Task: estimate the r²SCAN result for RuYBO5 (#2).
Answer: volume 10.4 Å³/atom

Task: estimate the r²SCAN+U result for CuNiPtO4 (copper nickel platinum oxide) (#91).
Answer: volume 10.7 Å³/atom

Q: What does r²SCAN give for TiCr2Ir3 intermetallic (#123)?
A: The volume is 14.1 Å³/atom.

Q: What does r²SCAN+rVV10 give for Ga3CsTe8Cl12 (#1)?
A: The volume is 32.4 Å³/atom.

Q: What does r²SCAN+rVV10 give for pyrite-type NiSe2 (#205)?
A: The volume is 17.9 Å³/atom.
Experiment gives it a volume of 17.65 Å³/atom (diffraction).

Q: What does r²SCAN give for CuGa3O6 (copper gallium oxide) (#11)?
A: The volume is 10.4 Å³/atom.

Q: What does r²SCAN+rVV10 give for Sn3SbAs (R3m)?
A: The volume is 27.2 Å³/atom.

Q: What does r²SCAN give for CrAs (chromium arsenide) (#198) (no spin)?
A: The volume is 13.3 Å³/atom.
As measured, CrAs (Pnma) has a volume of 15.57 Å³/atom (diffraction).